DFT results

MACE-MPA-0 (machine-learned potential) run on CoCuIn3 [P3m1], +2% biaxial strain in the (11-20) plane finished: volume = 19.0 Å³/atom
LAK run on monoclinic ordered Hf0.25Ti0.75O2 [#8], ε_biax = -1.5% in the (100) plane (remark: doubtful) finished: hole mass (harmonic mean over directions) = 3.863 m_e
DFT (PBE) run on Fe3CoMnNi [P4mm] (remark: doubtful) finished: net moment = 0.94 μB/atom
DFT-LDA run on orthorhombic SrPbAsI [#25] (remark: doubtful: it includes the strain energy of another functional's geometry) finished: energy of formation = -0.69 eV/atom
DFT (PBEsol) run on trigonal KZnLuH6 [#156] finished: lattice constant a = 4.989 Å, density = 5.323 g/cm³, mean distance to the nearest neighbour = 1.896 Å
DFT-LDA run on monoclinic Cu4InGa3O8 [#12], ε_biax = -1.6% in the (001) plane finished: longest distance from Cu to its first shell of neighbours = 1.810 Å, strain normal to the (001) plane = 1.831 %
SevenNet-0 (machine-learned potential) run on SrZn2Ge2 [I4/mmm] finished: volume = 21.1 Å³/atom
AM05 run on orthorhombic Li7Pb2 [#65] finished: density of states within about 0.4 eV of the Fermi level = 0.203 states/eV per atom
DFT (PBEsol) run on orthorhombic BaCaHfZrO6 [#47] finished: density = 6.414 g/cm³, mean distance to the nearest neighbour = 2.227 Å, lattice constant a = 4.123 Å, lattice constant b = 5.837 Å, lattice constant c = 5.842 Å, mean distance from the Ca site to its 12 nearest neighbours = 2.901 Å
PET-OMat-S (machine-learned potential) run on hexagonal Ni6TiSi2 [#174], 9 GPa finished: volume = 10.9 Å³/atom
DFT (PBEsol) run on infinite-layer CaCuO2 finished: elastic constant C13 = 34.39 GPa, elastic constant C33 = 190.4 GPa, elastic constant C44 = 39.39 GPa, Poisson's ratio (Hill average) = 0.278, longitudinal speed of sound in a polycrystal = 6.835 km/s, transverse speed of sound in a polycrystal = 3.793 km/s
BLYP run on tetragonal Y2PtZn [#123], ε_biax = +1% in the (001) plane finished: density of states within about 0.2 eV of the Fermi level = 0.619 states/eV per atom, mean Fermi velocity = 4.754 10⁵ m/s, energy relative to the unstrained cell = 1.881 meV/atom, mean in-plane stress, positive in tension = 1.339 GPa
MACE-MPA-0 (machine-learned potential) run on hexagonal iron platinum [#187] finished: energy of formation = -0.13 eV/atom; vs measured: FePt (P4/mmm): formation enthalpy -46 kJ/mol (high-temperature direct synthesis calorimetry)
GFN1-xTB (tight binding) run on trigonal GaAl2P3 [#156] finished: volume = 21.8 Å³/atom
PBE+U run on GdCr6Sn6 [Cmmm] finished: volume = 19.0 Å³/atom
DFT (PBE) run on CdZnO2 [R3m], -1% biaxial strain in the (0001) plane finished: volume = 14.4 Å³/atom
DFT (PBE) run on hexagonal ordered Ge0.5Si0.5C [#186] finished: elastic constant C33 = 473.7 GPa, elastic constant C44 = 140.7 GPa
WC run on tetragonal YGa2AlN4 [#111] finished: calculated smallest direct gap = 2.162 eV
PBE+D3(BJ) run on monoclinic ordered TaS0.5Se1.5 [#6] finished: volume = 20.6 Å³/atom
PET-OMAD-S (machine-learned potential) run on orthorhombic NbHf7Si8 [#47] finished: energy of formation = -0.52 eV/atom
PBE0 run on trigonal MgCd3S2Te2 [#156] finished: calculated smallest direct gap = 1.745 eV
DFT (PBE) run on WMoO6 [Amm2], at 6 GPa finished: mean electronic relative permittivity = 6.094, long-wavelength refractive index (mean over directions) = 2.469
PET-OMat-S+D3(BJ) (machine-learned potential) run on InTe [P-6m2], -0.75% biaxial strain in the (0001) plane finished: energy relative to the unstrained cell = 0.692 meV/atom, mean in-plane stress, positive in tension = -0.442 GPa
DFT (PBE) run on trigonal In5GaP6 [#156] finished: calculated band gap = 0.36 eV
PET-OMAD-S (machine-learned potential) run on tetragonal ordered ZrIn1.5Al1.5 [#115] finished: volume = 19.3 Å³/atom
DFT (r2SCAN) run on Ga4Al2P3As3 [P3m1], +1% uniaxial strain along [11-20] finished: mean electron mass = 0.15 m_e
DFT (PBEsol) run on tetragonal MgSnZn2O4 [#111], uniaxial strain ∥ [001]: +1.6% finished: hole mass (harmonic mean over directions) = 1.530 m_e, energy relative to the unstrained cell = 0.524 meV/atom, uniaxial stress, positive in tension = 0.893 GPa
HSEsol run on monoclinic sodium chromite [#12] finished: largest spin moment on one atom = 2.844 μB
DFT (r2SCAN) run on trigonal ordered ZrSe1.5Te0.5 [#164] (remark: doubtful: it includes the strain energy of another functional's geometry) finished: energy of formation = -1.44 eV/atom
DFT (PBE) run on orthorhombic Ge15C [#38] finished: energy of formation = 0.15 eV/atom
WC run on tetragonal Mn3Se2 [#99], [100]–[001] shear strain: +6.75% finished: density of states within about 0.2 eV of the Fermi level = 0.906 states/eV per atom, spin polarisation near the Fermi level = -22.07 %, largest spin moment on one atom = 3.136 μB
PET-OMat-S (machine-learned potential) run on Cd2HgS2Se [P3m1] finished: lowest optical phonon at the zone centre (negative if imaginary) = 26.08 cm⁻¹